Task: estimate the PBEsol+DMFT result for CaFeSb2 [P4/nmm] (at 1 GPa).
Answer: largest lasting moment of a d shell in the paramagnet 0.945 μB, largest instantaneous moment of a d shell 1.971 μB and mass enhancement of the quasiparticles 1.823

Task: estimate the rVV10 result for C₆H₁₀BrNO₂ [P1̄, no. 2].
Answer: volume 9.3 Å³ per atom

Q: What does PBEsol+DMFT give for Hf₃NbRh₁₂ [Im3̄m, no. 229] (P = 8 GPa)?
A: The largest lasting moment of a d shell in the paramagnet is 0.063 μB, the largest instantaneous moment of a d shell is 1.703 μB and the mass enhancement of the quasiparticles is 1.116.

Task: estimate the PBEsol+DMFT result for Mo₄SiGe [Pmc2₁, no. 26].
Answer: largest lasting moment of a d shell in the paramagnet 0.189 μB, largest instantaneous moment of a d shell 1.766 μB and mass enhancement of the quasiparticles 1.134

Task: estimate the MACE-MPA-0 (machine-learned potential) result for Yb₆TaO₁₂ [R3̄, no. 148] (remark: doubtful: this method may have relaxed the cell to another structure than the given one).
Answer: shear modulus (Hill average) 31.44 GPa, Young's modulus (Hill average) 83.49 GPa, elastic constant C11 147.8 GPa, elastic constant C12 74.78 GPa, elastic constant C13 47.52 GPa and elastic constant C33 109.4 GPa

Task: estimate the HSEsol result for Mg2HgZn2Te5 [I-4m2].
Answer: calculated band gap 1.71 eV

Q: What does PET-OMat-S (machine-learned potential) give for Fe₃Co₄Ni₅ [Pmm2, no. 25] (+1% equibiaxial strain in (001))?
A: The energy relative to the unstrained cell is 1.331 meV/atom and the mean in-plane stress, positive in tension is 1.902 GPa.

Q: What does GGA-PBEsol give for BaAgNaSe2 [Cmme]?
A: The bulk modulus is 38 GPa.

Q: What does HSE06 hybrid DFT give for K2LiAlH6 [Fm-3m]?
A: The onset of strong absorption (10 per μm) is 6.167 eV, the reflectance at 589 nm is 8.332 %, the refractive index at 589 nm is 1.812, the extinction coefficient at 589 nm is 0.000, the refractive index at 193 nm is 3.180 and the extinction coefficient at 193 nm is 0.558.

Q: What does PET-OMat-S (machine-learned potential) give for MgRh₂S₄ [Fd3̄m, no. 227]?
A: The longitudinal speed of sound in a polycrystal is 5.677 km/s, the transverse speed of sound in a polycrystal is 2.820 km/s and the elastic Debye temperature is 354.7 K.

Task: estimate the SCAN+rVV10 result for CaMgPb₂P₄ [Aem2, no. 39] (remark: doubtful: it includes the strain energy of another functional's geometry).
Answer: energy relative to the I-4 order 18.91 meV/atom

Q: What does r2SCAN meta-GGA give for YRu₄Sn₆ [I4̄2m, no. 121]?
A: The density of states within about 0.4 eV of the Fermi level is 0.556 states/eV per atom.

Q: What does PET-OMat-S (machine-learned potential) give for SrAg2Sn3 [P6/mmm]?
A: The shear modulus (Hill average) is 14.61 GPa, the Young's modulus (Hill average) is 39.72 GPa, the elastic constant C11 is 64.90 GPa, the elastic constant C12 is 37.28 GPa, the elastic constant C13 is 28.20 GPa and the elastic constant C33 is 113.2 GPa.

Q: What does PBEsol+DMFT give for NiO₂F [C222₁, no. 20]?
A: The largest lasting moment of a d shell in the paramagnet is 1.118 μB, the largest instantaneous moment of a d shell is 1.569 μB and the mass enhancement of the quasiparticles is 6.142.

Q: What does rMGGAC give for Ni2SSe [Cmmm] (remark: doubtful: the run may have ended in a false, metastable or unconverged electronic or spin state)?
A: The density of states within about 0.4 eV of the Fermi level is 0.455 states/eV per atom.

Task: estimate the LAK result for Ti3MoCo3Al [P-6m2].
Answer: density of states within about 0.2 eV of the Fermi level 0.788 states/eV per atom

Task: estimate the HSE06 hybrid DFT result for Al5Ga3N8 [C222] (+1.5% uniaxial strain along [100]).
Answer: volume 8.7 Å³ per atom

Q: What does HISS give for Ca4Ni4Pb [C2/m]?
A: The calculated band gap is 0.00 eV.

Q: What does PBEsol+DMFT give for YMnFeGe₂ [I4̄m2, no. 119] (ε_biax = +1.5% in the (001) plane, all other strains zero)?
A: The largest lasting moment of a d shell in the paramagnet is 2.452 μB and the largest instantaneous moment of a d shell is 2.898 μB.

Q: What does GGA-PBEsol give for Mn₃Fe₉NiPt₂ [Cm, no. 8] (remark: doubtful)?
A: The mean distance from the Pt site to its 12 nearest neighbours is 2.581 Å.

Task: estimate the r²SCAN+D3(BJ) result for TiPtSe₂Te₂ [P3m1, no. 156] (uniaxially strained by +3% along [11̄00]).
Answer: density of states within about 0.2 eV of the Fermi level 0.363 states/eV per atom, energy relative to the unstrained cell 6.027 meV/atom and uniaxial stress, positive in tension 2.595 GPa

Task: estimate the HSE06+D3 result for C₁₄H₈Fe₂N₆O₄S₄ [P1̄, no. 2] (P = 8 GPa).
Answer: largest spin moment on one atom 3.189 μB

Task: estimate the GFN1-xTB (tight binding) result for TiMo₃SSe₇ [Cm, no. 8] (P = 2 GPa).
Answer: volume 19.0 Å³ per atom

Q: What does MS-B86bl give for TaCu5 [P-62m]?
A: The density of states within about 0.2 eV of the Fermi level is 0.423 states/eV per atom.

Q: What does PET-MAD-S 1.6 (machine-learned potential) give for AgGaS2 [R3m]?
A: The volume is 19.0 Å³ per atom.
As measured, AgGaS2 (I-42d) has a volume of 21.15 Å³/atom (diffraction).

Task: estimate the GGA-PBEsol result for Ca₄SbSe₂Cl [I4/mmm, no. 139] (constrained to the Ca₄AsSe₂Cl lattice).
Answer: shear modulus (Hill average) 31.61 GPa, Young's modulus (Hill average) 79.46 GPa, elastic constant C11 140.3 GPa, elastic constant C12 19.08 GPa and elastic constant C13 18.44 GPa

Task: estimate the GGA-PBEsol result for VFe₂Ge [I4/mmm, no. 139].
Answer: density of states within about 0.2 eV of the Fermi level 0.769 states/eV per atom, mean Fermi velocity 1.806 10⁵ m/s, spin polarisation near the Fermi level 70.06 % and largest spin moment on one atom 0.473 μB

Task: estimate the mBEEF result for TiFe₄Zn [F4̄3m, no. 216] (ε_biax = +1.6% in the (110) plane, all other strains zero) (remark: doubtful).
Answer: net moment 1.12 μB per atom

Task: estimate the GGA-PBEsol result for TiMoRu₂ [P4/mmm, no. 123] (-1.6% equibiaxial strain in (100)) (remark: doubtful: the average over energy may be far from the value at the Fermi level itself, and can even change the other way).
Answer: density of states within about 0.2 eV of the Fermi level 0.746 states/eV per atom

Q: What does HSE06 hybrid DFT give for Ga₂S₂Te [I4₁md, no. 109] (uniaxially strained by +0.5% along [100])?
A: The lattice constant c is 10.25 Å and the density is 4.190 g/cm³.

Task: estimate the GGA-PBEsol result for SrCu₂O₂ [I4₁/amd, no. 141] (constrained to the BaCu₂O₂ lattice) (remark: without LO-TO splitting).
Answer: top optical phonon 560 cm⁻¹

Q: What does PET-MAD-S 1.6 (machine-learned potential) give for kesterite-type Cu₂HgSnSe₄?
A: The energy of formation is -0.33 eV per atom.